Calculated properties

rhombohedral MgLa₂TiO₆ in R3̄, no. 148 by revPBE → volume 12.7 Å^3/atom; vs measured: MgLa2TiO6 (P21/c): volume = 12.10 Å³/atom (diffraction)
SnC5Si2 in P3m1 by DFT (PBE) → volume 11.1 Å^3/atom
trigonal ordered ReSe₁.₅Te₀.₅ in P3m1, no. 156 by rev-vdW-DF2 → volume 21.4 Å^3/atom
4H-Cu in P63/mmc by DFT-LDA → volume 10.9 Å^3/atom; vs measured: Cu (Fm-3m): volume = 11.81 Å³/atom (diffraction)
trigonal Zr₃Mo₂VN₆ in P3m1, no. 156 by SevenNet-l3i5 (machine-learned potential) → volume 11.2 Å^3/atom
Pb2SSe in Pmmm by DFT (PBE) → volume 28.5 Å^3/atom
trigonal Ti₄Cr₂CN in P3̄m1, no. 164 by DFT (PBEsol) → volume 12.3 Å^3/atom
orthorhombic ordered Hf₀.₂₅Ti₀.₇₅O₂ in Imm2, no. 44 by DFT (PBE) → volume 11.2 Å^3/atom
tetragonal ordered Si₀.₅Ge₀.₅ in I4̄m2, no. 119 by DFT (PBE) → volume 22.0 Å^3/atom
rhombohedral In₂PBr in R3m, no. 160 by PET-OMAD-S+D3(BJ) (machine-learned potential) → volume 29.9 Å^3/atom
tetragonal Ni₂PCl in P4̄m2, no. 115, -0.8% biaxial strain in the (110) plane by DFT (PBE) → volume 15.9 Å^3/atom
orthorhombic TiTaRuCo₅ in Pmm2, no. 25, -1% biaxial strain in the (100) plane by r2SCAN meta-GGA → volume 11.8 Å^3/atom
rhombohedral aluminum trifluoride by PET-OMat-S (machine-learned potential) → volume 11.6 Å^3/atom; vs measured: volume = 10.92 Å³/atom (diffraction)
Cu5NiSn2 in Pmm2 by MACE-MPA-0 (machine-learned potential) → volume 14.1 Å^3/atom
L12 Fe₃Ga, -0.8% uniaxial strain along [001] by DFT-LDA → volume 11.3 Å^3/atom; vs measured: unstrained Fe3Ga (Pm-3m): volume = 12.45 Å³/atom (diffraction)
ZrC in P63mc by PET-MAD-S 1.6 (machine-learned potential) → volume 16.4 Å^3/atom; vs measured: ZrC (Fm-3m): volume = 12.98 Å³/atom (298 K, diffraction)